Calculated properties

rhombohedral Si$_5$CGe$_4$ (space group #160), +3% uniaxial deformation along [1-100]; r²SCAN; near-Fermi-level density of states (DOS, window half-width ≈ 0.2 eV) 0.043 states/eV per atom; strain energy per atom 7.059 meV per atom; uniaxial stress σ (positive in tension) 3.773 GPa
trigonal ZrTe$_2$ (space group #164), +1.5% equibiaxial strain in (0001); PBE+D3(BJ); near-Fermi-level density of states (DOS, window half-width ≈ 0.2 eV) 0.321 states/eV per atom; ⟨v$_F$⟩ 4.926 10⁵ m/s; strain energy per atom 3.297 meV per atom; average in-plane stress (tensile positive) 1.195 GPa
rhombohedral FeRuBi$_2$O$_6$ (space group #146); r²SCAN; near-Fermi-level density of states (DOS, window half-width ≈ 0.2 eV) 0.594 states/eV per atom; spin polarisation in the vicinity of the Fermi level 2.38 %; largest atomic spin magnetic moment 3.924 μ_B
beta-MnO$_2$; LDA; near-Fermi-level density of states (DOS, window half-width ≈ 0.2 eV) 0.257 states/eV per atom; largest atomic spin magnetic moment 2.523 μ_B; vs experiment: ordered moment 2.34 μB (for Mn)
orthorhombic Al$_2$W (space group #65); GGA-PBE; near-Fermi-level density of states (DOS, window half-width ≈ 0.2 eV) 0.586 states/eV per atom
rhombohedral AlInPSb (space group #160); GGA-PBE; near-Fermi-level density of states (DOS, window half-width ≈ 0.2 eV) 0.076 states/eV per atom
orthorhombic Al$_8$YCa (space group #65), +2.4% uniaxial deformation along [010]; r²SCAN; near-Fermi-level density of states (DOS, window half-width ≈ 0.2 eV) 0.475 states/eV per atom
hexagonal ReMoSe$_4$ (space group #187); PBE+D3(BJ); near-Fermi-level density of states (DOS, window half-width ≈ 0.2 eV) 0.550 states/eV per atom
monoclinic GaAl$_7$CaBa (space group #3), +1% equibiaxial strain in (010); GGA-PBE (remark: doubtful); near-Fermi-level density of states (DOS, window half-width ≈ 0.2 eV) 0.264 states/eV per atom
Bi (space group Fm-3m); r²SCAN (remark: doubtful); near-Fermi-level density of states (DOS, window half-width ≈ 0.2 eV) 0.712 states/eV per atom
cubic HgLi$_3$ (space group #221), same cell size and shape as Ag$_3$Hg; r²SCAN+rVV10; near-Fermi-level density of states (DOS, window half-width ≈ 0.2 eV) 0.353 states/eV per atom; ⟨v$_F$⟩ 8.700 10⁵ m/s
cubic In$_2$O (space group #224); WC; near-Fermi-level density of states (DOS, window half-width ≈ 0.2 eV) 0.525 states/eV per atom